First-principles data

Measurements on Ga3AlN4 (alloy, P63mc) find a band gap of 3.95 eV (film, 106 nm, 300 K, spectroscopic ellipsometry). At the DFT-PBE level, Ga3AlN4 (space group Cm) (+3% biaxial strain in the (100) plane, other dimensions held) shows a calculated direct gap E$_{g}$,dir of 1.768 eV.
At the r²SCAN+D3(BJ) level, Mg2GeSiO6 (space group R3) shows a calculated direct gap E$_{g}$,dir of 5.265 eV.
At the GW (G0W0@LDA) level, As1 Cl1 Mg2 (space group P3m1) (under biaxial strain of -1.2% in the (0001) plane) shows a calculated direct gap E$_{g}$,dir of 1.870 eV.
At the HSE06@PBE level, Bi1 Na1 O6 Zr2 (space group P4mm) shows a calculated direct gap E$_{g}$,dir of 4.336 eV.